TaV2W3 (No. 123) was studied in r2SCAN, where its formation energy equals -0.06 eV per atom.
The (110) face of Fe5Co4Ni (No. 83) (film thickness 8.8 Å) was studied in HSEsol, where its magnetic moment equals 2.47 μB per atom.
Within r2SCAN, BiSbO4 (No. 88) (remark: doubtful: the cell is unstable against strain in DFT) is found to have an elastic constant C11 of 206.2 GPa, an elastic constant C12 of 143.9 GPa, an elastic constant C13 of 81.88 GPa, an elastic constant C33 of 172.8 GPa and an elastic constant C44 of 30.17 GPa.
CuGaTe2 (P3m1) was studied in PBEsol, where its elastic constant C33 equals 108.3 GPa, its elastic constant C44 equals 17.39 GPa, its Poisson's ratio (Hill average) equals 0.352, its longitudinal speed of sound in a polycrystal equals 3.587 km/s, its transverse speed of sound in a polycrystal equals 1.714 km/s and its elastic Debye temperature equals 191.4 K. As measured, CuGaTe2 (I-42d) has a longitudinal speed of sound of 3.817 km/s, a transverse speed of sound of 2.115 km/s (polycrystal, ultrasonic pulse-echo) and a Debye temperature of 229 K (from elastic constants, from speeds of sound).